First-principles data

| formula | symmetry | case | functional | remark | result | experimental value |
|---|---|---|---|---|---|---|
| LiReCl6 | #12 | - | BEEF-vdW | - | volume 26.5 Å³/atom | - |
| Ta2Al3Sn | #69 | - | DFT (r2SCAN) | - | density 7.160 g/cm³; mean distance to the nearest neighbour 2.779 Å; lattice constant a 5.635 Å; lattice constant b 9.511 Å; lattice constant c 9.720 Å; mean distance from Sn to its 15 nearest neighbours 3.503 Å | - |
| ScInGaN3 | P3m1 | - | DFT (PBEsol) | - | bulk modulus 203 GPa | - |
| ZnCd2HgS4 | #111 | - | PET-OMat-S (machine-learned potential) | - | bulk modulus 56 GPa | - |
| BeZnSn2As4 | #121 | - | DFT (r2SCAN) | without LO-TO splitting | highest zone-center phonon 482 cm-1 | - |
| tetradymite (Bi2Te2S) | R-3m | - | r2SCAN+rVV10 | - | lattice constant a 4.257 Å; lattice constant c 30.43 Å; density 7.357 g/cm³; mean distance to the nearest neighbour 3.016 Å; shortest distance from Bi to its first shell of neighbours 3.006 Å; longest distance from Bi to its first shell of neighbours 3.031 Å | a = 4.238, c = 29.589 Å (tetradymite), density = 7.3 g/cm³ (tetradymite, natural mineral) |
| W2RuAl3 | #194 | - | MACE-MPA-0 (machine-learned potential) | - | elastic constant C44 89.07 GPa; Poisson's ratio (Hill average) 0.334; longitudinal speed of sound in a polycrystal 5.714 km/s; transverse speed of sound in a polycrystal 2.854 km/s; elastic Debye temperature 390.6 K | - |
| In2Ga2AsP2Sb | #3 | P = 1.5 GPa | DFT (r2SCAN) | - | lowest optical phonon at the zone centre (negative if imaginary) 55.94 cm⁻¹ | - |
| MgMo2O4 | #227 | P = 9 GPa | hybrid DFT (HSE06) | - | lowest optical phonon at the zone centre (negative if imaginary) -729.0 cm⁻¹ | - |
| LaSc2H3At6 | #8 | - | rVV10 | - | hole mass (harmonic mean over directions) 1.317 m_e; shear modulus (Hill average) 10.93 GPa; Young's modulus (Hill average) 29.12 GPa; Poisson's ratio (Hill average) 0.332 | - |
| Hf3Zr3C | P1 | - | PET-MAD-S 1.6 (machine-learned potential) | - | volume 20.7 Å³/atom | - |
| Hg4Br3Cl3I2 | #42 | - | r2SCAN+D4 | doubtful: it includes the strain energy of another functional's geometry | energy of mixing from Hg2Br3I and Hg2Cl3I in the Pmm2 structure 3.734 meV/atom | - |
| Ba3CaSe4 | P4/mmm | -4.5% uniaxial strain along [110], other dimensions held | DFT (PBEsol) | - | static dielectric constant 19.0 | - |
| Li2ZnCl2Br2 | #65 | - | hybrid DFT (HSE06) | - | volume 21.2 Å³/atom | - |
| Al2Rh | #12 | - | DFT (r2SCAN) | - | resistivity at 300 K 32.4 μΩ cm | - |
| Ba3Sr3P3ICl2 | Cm | - | PET-OMat-S (machine-learned potential) | - | lowest optical phonon at the zone centre (negative if imaginary) 50.94 cm⁻¹ | - |
| Mg3ZnSTe3 | #160 | - | DFT (r2SCAN) | - | volume 29.5 Å³/atom | - |
| RuCo2NiSi8 | P4/mmm | +3% biaxial strain in the (001) plane | DFT (LDA) | - | computed band gap 0.00 eV | - |
| WTiSi2 | #99 | - | hybrid DFT (HSE06) | - | formation energy -0.37 eV/atom | - |
| InSiTe3 | #12 | - | DFT (LDA) | - | hole mass (harmonic mean over directions) 0.373 m_e | - |
| Rh2PdGa | I4/mmm | - | OFR2 | doubtful: it includes the strain energy of another functional's geometry | formation energy -0.27 eV/atom | - |
| WMo5 | #65 | - | DFT (LDA) | - | density of states within about 0.2 eV of the Fermi level 0.612 states/eV per atom | - |
| NbPd2 | #63 | - | DFT (r2SCAN) | - | resistivity at 300 K 40.9 μΩ cm | - |
| LuAlO3 | #11 | - | DFT (PBEsol) | without LO-TO splitting | highest zone-center phonon 748 cm-1 | - |
| Mg2Zn2S3Te | #160 | - | SevenNet-l3i5 (machine-learned potential) | - | lowest optical phonon at the zone centre (negative if imaginary) 30.74 cm⁻¹ | - |
| MgY2ScC | #123 | - | r2SCAN+SOC | - | volume 23.0 Å³/atom | - |
| In6Bi3Te2Se | C2/m | - | DFT (r2SCAN) | - | volume 29.6 Å³/atom | - |
| SnSiC | #164 | - | DFT (r2SCAN) | - | lattice constant a 3.654 Å; lattice constant c 9.273 Å; density 4.920 g/cm³; mean distance to the nearest neighbour 2.034 Å; shortest distance from C to its first shell of neighbours 1.562 Å; longest distance from C to its first shell of neighbours 1.562 Å | - |
| Ba2Cu3AgO4 | #12 | uniaxial strain ε = +1% along [010] | DFT (r2SCAN) | - | static dielectric constant 15.6 | - |
| L12 MnNi3 | - | - | TM | - | density of states within about 0.2 eV of the Fermi level 0.753 states/eV per atom; mean Fermi velocity 3.284 10⁵ m/s; spin polarisation near the Fermi level 9.73 %; largest spin moment on one atom 3.305 μB | ordered moment = 3.5 μB (for Mn, neutron diffraction) |
| Rb2TlI3 | #71 | under biaxial strain of +1.5% in the (001) plane | TASK | - | computed smallest direct gap 5.103 eV | - |
| GeH | #166 | - | rev-vdW-DF2 | - | volume 17.1 Å³/atom | - |